Simulation summary

We ran r2SCAN on Co2Sn (P63/mmc, #194) and found that its DOS near EF (about ±0.2 eV) is 1.526 states/eV per atom, its spin polarisation of the electronic states near the Fermi level is -77.19 % and its highest spin moment of any atom is 1.724 μB. When VAl8 (I4/mmm, #139) is calculated with HSE06, the DOS near EF (about ±0.2 eV) is 0.399 states/eV per atom, the spin polarisation of the electronic states near the Fermi level is 0.03 % and the highest spin moment of any atom is 2.212 μB. When BaMnAl6 (P4/mmm) is calculated with HSE06 (remark: doubtful: it relaxed to a cell whose proportions differ from the given one's by over 8%), the DOS near EF (about ±0.2 eV) is 0.377 states/eV per atom, the spin polarisation of the electronic states near the Fermi level is -39.39 % and the highest spin moment of any atom is 4.161 μB. We ran PBEsol on Sc2PtCu2 (I4/mmm, #139) and found that its DOS near EF (about ±0.2 eV) is 0.382 states/eV per atom. When Mo4Ni (Fmmm, #69) is calculated with PBEsol, the DOS near EF (about ±0.2 eV) is 0.715 states/eV per atom. We ran revTPSS on TiTa2VC3 (R3m, #160) and found that its DOS near EF (about ±0.2 eV) is 0.625 states/eV per atom. When CoIrAl2Cu2 (C2/m, #12) is calculated with rMS-RPBEl (remark: doubtful: the cells may differ in a second way, such as a distortion that only some of them made, so their differences needn't come from the stated change), the DOS near EF (about ±0.2 eV) is 0.477 states/eV per atom. When SrY4S5 (R-3m, #166) (fixed SrY4Se5 cell) is calculated with r2SCAN (remark: doubtful: the k-mesh, or the interpolation on it, may be too coarse), the DOS near EF (about ±0.2 eV) is 0.355 states/eV per atom. We ran r2SCAN on PbSiGe2 (Pmm2, #25) (fixed SnSiGe2 cell) and found that its DOS near EF (about ±0.2 eV) is 0.045 states/eV per atom, its shear modulus (VRH average) is 38.64 GPa, its E_VRH is 98.20 GPa, its ν_VRH is 0.271, its polycrystalline longitudinal sound velocity is 4.404 km s⁻¹ and its transverse acoustic velocity vT in polycrystalline form is 2.470 km s⁻¹. When V2CrS4Se2 (P3m1, #156) ((0001)-plane biaxial strain: +1.5%) is calculated with r²SCAN+rVV10, the DOS near EF (about ±0.2 eV) is 0.347 states/eV per atom, the spin polarisation of the electronic states near the Fermi level is 19.20 % and the highest spin moment of any atom is 2.386 μB. When Cd3Sn2Se2Te3 (C2/m, #12) is calculated with r2SCAN, the DOS near EF (about ±0.2 eV) is 0.079 states/eV per atom. When Pb2FeBiO6 (Fm-3m, #225) is calculated with optB88-vdW+SOC, the DOS near EF (about ±0.2 eV) is 0.201 states/eV per atom, the highest spin moment of any atom is 3.478 μB and the maximum magnitude of the site-projected orbital moment is 0.035 μB. We ran r²SCAN+SOC on Sr3Mg3In2Ga (P-62m) (remark: doubtful) and found that its DOS near EF (about ±0.2 eV) is 0.579 states/eV per atom. We ran MS1 on ordered AuCd0.5Zn0.5 (P4/mmm, #123) (Cmmm symmetry prior to relaxation) and found that its DOS near EF (about ±0.2 eV) is 0.226 states/eV per atom. We ran SOGGA on La2MnRu3As4 (P-4m2, #115) and found that its DOS near EF (about ±0.2 eV) is 0.742 states/eV per atom, its spin polarisation of the electronic states near the Fermi level is -8.75 % and its highest spin moment of any atom is 3.164 μB. When TiNi2Pt (P4/mmm) (-1.5% biaxial strain in the (001) plane) is calculated with rSCAN (remark: doubtful: the average over energy may be far from the value at the Fermi level itself, and can even change the other way), the DOS near EF (about ±0.2 eV) is 0.252 states/eV per atom. When delta-Al3Ni2 is calculated with PBEsol, the DOS near EF (about ±0.2 eV) is 0.266 states/eV per atom. We ran M11-L on Ru2IrO6 (P-3m1, #164) and found that its DOS near EF (about ±0.2 eV) is 0.318 states/eV per atom. When NbVRu4Zn2 (P4/mmm, #123) (+1% [110] uniaxial strain) is calculated with PBEsol, the DOS near EF (about ±0.2 eV) is 0.637 states/eV per atom, the strain energy per atom is 1.228 meV per atom and the applied uniaxial stress (σ > 0 for tension) is 3.062 GPa. Measurements on unstrained LaFeO3 (orthorhombic perovskite, Pnma) find an ordered moment of 3.9 μB (for Fe). We ran PBEsol on LaFeO3 (Imma) (-1.6% biaxial strain in the (001) plane) and found that its DOS near EF (about ±0.2 eV) is 0.540 states/eV per atom, its spin polarisation of the electronic states near the Fermi level is -64.51 % and its highest spin moment of any atom is 2.377 μB. When TiPtSn (P63/mmc, #194) (fixed TiPtAl cell) is calculated with r2SCAN, the DOS near EF (about ±0.2 eV) is 0.654 states/eV per atom. We ran PBEsol on SrPd3Li2 (P6/mmm) and found that its DOS near EF (about ±0.2 eV) is 0.283 states/eV per atom. When Sc2PtPdGa2 (P-6m2, #187) (fixed Ti2PtPdGa2 cell) is calculated with HSEsol, the DOS near EF (about ±0.2 eV) is 0.270 states/eV per atom. When Pd2Au3In3 (P-62m, #189) is calculated with PBEsol+SOC, the DOS near EF (about ±0.2 eV) is 0.225 states/eV per atom.